Calculated properties

Crystal  Symmetry  System  Method  Result  observed
In3NPAs  P3m1, no. 156  -  PET-MAD-S 1.6 (machine-learned potential)  wavenumber of the lowest-lying optical phonon at the Brillouin zone centre (negative if imaginary) 42.62 cm^-1  -
NbS2 (niobium disulfide)  P-3m1, no. 164  -  PBE+D3(BJ)  crystal density 4.771 g cm⁻³; average distance from each atom to its closest neighbor 2.467 angstrom; cell parameter a 3.318 angstrom; lattice constant c 5.732 angstrom; mean bond length between the Nb site and its 6 nearest neighbours 2.467 angstrom  NbS2 (P-3m1): a = 3.42, c = 5.938 Å (film, 293 K, synchrotron powder XRD); NbS2 (rhombohedral, R3m): density = 4.4 g/cm³ (298 K)
hexagonal Laves phase Fe2Ti  -  (0001) in-plane biaxial strain of -1.5%  AM05  net spin moment 0.33 μB/atom  -
NbTaN2  Imm2, no. 44  -  PET-MAD-S 1.6 (machine-learned potential)  formation energy per atom -1.34 eV per atom  -